formula  space group  system  functional  result  measured
monoclinic Ga$_3$AlN$_4$  Pm  Pm site ordering, fraction of unlike pairs = 38%  PBEsol  lattice constant a 5.476 angstrom; b 3.164 angstrom; c-axis lattice parameter 10.28 angstrom; crystal density 5.446 g/cm³; mean NN distance 1.922 angstrom; β (conventional cell) 90.01 degrees  -
orthorhombic lanthanum chromium oxide (LaCrO3)  Pnma  ISPIN = 1  PBE  lattice constant a 5.424 angstrom; b 7.756 angstrom; c-axis lattice parameter 5.471 angstrom; crystal density 6.894 g/cm³; mean NN distance 2.043 angstrom  LaCrO3 (Pnma): a = 5.476, b = 7.765, c = 5.517 Å (polycrystal, 295 K, powder X-ray diffraction, on the paper's own axes); LaCrO3 (perovskite, Pnma): density 6.74 g/cm³
stannite Cu$_2$MnSnS$_4$  -  (001)-plane biaxial strain: +0.75%  PBEsol  lattice constant a 5.456 angstrom; c-axis lattice parameter 10.57 angstrom; crystal density 4.528 g/cm³; mean NN distance 2.309 angstrom; minimum first-shell distance around Sn 2.461 angstrom; distance from Sn to its farthest first-shell neighbor 2.461 angstrom  unstrained Cu2MnSnS4 (I-42m): a = 5.518, c = 10.807 Å (polycrystal); unstrained Cu2MnSnS4 (tetragonal, I-42m): density 4.38 g/cm³
monoclinic SnSi$_7$Ge$_8$  Pm  -  PBEsol  lattice constant a 6.865 angstrom; b 3.968 angstrom; c-axis lattice parameter 13.15 angstrom; crystal density 4.220 g/cm³; mean NN distance 2.404 angstrom; β (conventional cell) 100.1 degrees  -
rhombohedral WSSe  R3m  (0001)-plane biaxial strain: +0.75%  PBE+D3(BJ)  lattice constant a 3.244 angstrom; c-axis lattice parameter 18.48 angstrom; crystal density 8.723 g/cm³; mean NN distance 2.457 angstrom; minimum first-shell distance around W 2.417 angstrom; distance from W to its farthest first-shell neighbor 2.537 angstrom  -
TaNbN2  Pmm2  +2.4% biaxial strain in the (100) plane  PBE  lattice constant a 2.868 angstrom; b 3.028 angstrom; c-axis lattice parameter 15.73 angstrom; crystal density 11.01 g/cm³; mean NN distance 2.255 angstrom; minimum first-shell distance around Ta 2.237 angstrom  -
tetragonal CuZnBiS$_4$  I-4  at 0.5 gigapascals  r2SCAN  lattice constant a 5.331 angstrom; c-axis lattice parameter 11.05 angstrom; crystal density 4.930 g/cm³; mean NN distance 2.318 angstrom; average distance from the Cu site to its 4 nearest neighbors 2.270 angstrom  -
GaAs  -  -  PBE  lattice constant a 5.748 angstrom; crystal density 5.060 g/cm³; mean NN distance 2.489 angstrom; minimum first-shell distance around As 2.489 angstrom; distance from As to its farthest first-shell neighbor 2.489 angstrom  a = 5.653 Å (sphalerite, 298 K), density 5.31 g/cm³ (zincblende, 300 K)
monoclinic RbAlPBr  Cc  -  PBEsol  lattice constant a 7.606 angstrom; b 12.03 angstrom; c-axis lattice parameter 5.903 angstrom; crystal density 2.976 g/cm³; mean NN distance 2.650 angstrom; β (conventional cell) 112.7 degrees  -
Pt3SSe5  P3m1  -  PBE+D3(BJ)  lattice constant a 3.741 angstrom; c-axis lattice parameter 14.31 angstrom; crystal density 9.689 g/cm³; mean NN distance 2.502 angstrom; minimum first-shell distance around Se 2.509 angstrom; distance from Se to its farthest first-shell neighbor 2.520 angstrom  -
monoclinic Na$_3$AgH$_4$O$_4$  Cm  -  PBEsol  lattice constant a 10.88 angstrom; b 6.947 angstrom; c-axis lattice parameter 3.388 angstrom; crystal density 3.269 g/cm³; mean NN distance 1.428 angstrom; β (conventional cell) 103.7 degrees  -
tetragonal TaNb$_3$Co$_8$  P-4m2  (001)-plane biaxial strain: -2%  LDA  lattice constant a 4.565 angstrom; c-axis lattice parameter 6.722 angstrom; crystal density 11.04 g/cm³; mean NN distance 2.413 angstrom; minimum first-shell distance around Ta 2.685 angstrom; distance from Ta to its farthest first-shell neighbor 2.841 angstrom  -
Mn2HgS3  Imm2  spins ferromagnetic  PBE  lattice constant a 4.073 angstrom; b 12.15 angstrom; c-axis lattice parameter 5.730 angstrom; crystal density 4.763 g/cm³; mean NN distance 2.451 angstrom  -
LaBiAl2O6  P42/mcm  -  r2SCAN  lattice constant a 5.322 angstrom; c-axis lattice parameter 7.622 angstrom; crystal density 7.658 g/cm³; mean NN distance 2.020 angstrom; minimum first-shell distance around Bi 2.488 angstrom; distance from Bi to its farthest first-shell neighbor 2.882 angstrom  -
monoclinic LiCdGa$_2$  P2/m  -  r2SCAN  lattice constant a 4.932 angstrom; b 5.851 angstrom; c-axis lattice parameter 7.546 angstrom; crystal density 6.060 g/cm³; mean NN distance 2.753 angstrom; β (conventional cell) 102.3 degrees  -
tetragonal Ni$_2$Zn$_2$SbAs  P4mm  -  PBEsol  lattice constant a 3.569 angstrom; c-axis lattice parameter 6.869 angstrom; crystal density 8.440 g/cm³; mean NN distance 2.535 angstrom; minimum first-shell distance around As 2.564 angstrom; distance from As to its farthest first-shell neighbor 2.601 angstrom  -
trigonal Mo$_2$Se$_3$Te  P3m1  -1.5% [0001] uniaxial strain  PBE+D3(BJ)  lattice constant a 3.335 angstrom; c-axis lattice parameter 12.77 angstrom; crystal density 7.509 g/cm³; mean NN distance 2.561 angstrom; minimum first-shell distance around Te 2.701 angstrom; distance from Te to its farthest first-shell neighbor 2.701 angstrom  -
tetragonal LiPbN  P4$_2$/mmc  -  PBE  lattice constant a 3.860 angstrom; c-axis lattice parameter 6.975 angstrom; crystal density 7.292 g/cm³; mean NN distance 2.154 angstrom; minimum first-shell distance around Pb 2.601 angstrom; distance from Pb to its farthest first-shell neighbor 2.601 angstrom  -
trigonal TaGeSi  P3$_2$12  (11-20)-plane biaxial strain: -1%  PBEsol  lattice constant a 4.823 angstrom; c-axis lattice parameter 6.579 angstrom; crystal density 10.51 g/cm³; mean NN distance 2.587 angstrom; minimum first-shell distance around Ta 2.606 angstrom; distance from Ta to its farthest first-shell neighbor 2.863 angstrom  -
monoclinic Mg$_2$ZnO$_3$  C2/m  (001)-plane biaxial strain: -1%  PBEsol  lattice constant a 9.382 angstrom; b 4.187 angstrom; c-axis lattice parameter 6.010 angstrom; crystal density 4.794 g/cm³; mean NN distance 2.086 angstrom; minimum first-shell distance around Mg 2.079 angstrom  -
orthorhombic Sr$_3$ZrTi$_2$O$_9$  Cmmm  (001)-plane biaxial strain: -2.25%  r2SCAN  lattice constant a 5.509 angstrom; b 16.54 angstrom; c-axis lattice parameter 4.069 angstrom; crystal density 5.320 g/cm³; mean NN distance 2.089 angstrom; minimum first-shell distance around Ti 1.893 angstrom  -
orthorhombic Fe$_6$Co$_5$Ni  Pmmm  -  PBE  lattice constant a 2.855 angstrom; b 5.691 angstrom; c-axis lattice parameter 8.511 angstrom; crystal density 8.268 g/cm³; mean NN distance 2.460 angstrom; minimum first-shell distance around Co 2.456 angstrom  -
Sr4MnTaO8  Cmmm  -  PBE+U  lattice constant a 5.723 angstrom; b 12.52 angstrom; c-axis lattice parameter 5.712 angstrom  -
rhombohedral Mg$_2$TiGeO$_6$  R3  -  PBE  lattice constant a 5.063 angstrom; c-axis lattice parameter 13.92 angstrom; crystal density 4.274 g/cm³; mean NN distance 1.918 angstrom; minimum first-shell distance around Ge 1.868 angstrom; distance from Ge to its farthest first-shell neighbor 2.021 angstrom  -
Pb2Ti2P3Cl3  P-6m2  -  PBE  lattice constant a 6.363 angstrom; c-axis lattice parameter 6.074 angstrom; crystal density 5.530 g/cm³; mean NN distance 2.642 angstrom  -
monoclinic Sr$_2$MgB$_2$O$_6$  C2/m  (010)-plane biaxial strain: -1.5%  PBE  lattice constant a 8.989 angstrom; b 5.225 angstrom; c-axis lattice parameter 6.102 angstrom; crystal density 4.192 g/cm³; mean NN distance 1.665 angstrom; minimum first-shell distance around O 1.377 angstrom  Sr2MgB2O6 (C2/m): a = 9.046, b = 5.158, c = 6.103 Å (single crystal, 113 K, single-crystal X-ray diffraction, on the paper's own axes)
orthorhombic Ge$_5$Si$_3$  Amm2  at 5 gigapascals  PBE  lattice constant a 3.904 angstrom; b 7.813 angstrom; c-axis lattice parameter 11.04 angstrom; crystal density 4.412 g/cm³; mean NN distance 2.369 angstrom; average Si-site bond length (first coordination sphere) 2.366 angstrom  -
tetragonal BiSb  P4/mmm  relaxed from P4/mmm  r2SCAN  lattice constant a 4.500 angstrom; c-axis lattice parameter 3.174 angstrom; crystal density 8.544 g/cm³; mean NN distance 3.174 angstrom; min. NN distance for Bi 3.174 angstrom  BiSb (R-3m): density 8.392 g/cm³ (284.15 K, specific gravity of Bi-Sb alloy)
monoclinic WMo$_3$Te$_8$  Pm  -0.5% [010] uniaxial strain  PBE+D3(BJ)  lattice constant a 6.322 angstrom; b 3.459 angstrom; c-axis lattice parameter 13.38 angstrom; crystal density 8.492 g/cm³; mean NN distance 2.732 angstrom; minimum first-shell distance around Mo 2.700 angstrom  -
rhombohedral Al$_2$AsSb  R3m  -  PBE  lattice constant a 4.227 angstrom; c-axis lattice parameter 20.75 angstrom; crystal density 3.890 g/cm³; mean NN distance 2.541 angstrom  -
Au3Ag2In2Bi3  C2/m  -  PBEsol  lattice constant a 14.34 angstrom; b 4.389 angstrom; c-axis lattice parameter 10.33 angstrom; crystal density 11.67 g/cm³; mean NN distance 2.820 angstrom; β (conventional cell) 133.3 degrees  -
orthorhombic In$_2$GaTe$_2$Se  Immm  at 3 gigapascals  r2SCAN  lattice constant a 4.141 angstrom; b 5.984 angstrom; c-axis lattice parameter 12.45 angstrom; crystal density 6.823 g/cm³; mean NN distance 2.875 angstrom; minimum first-shell distance around Se 2.853 angstrom  -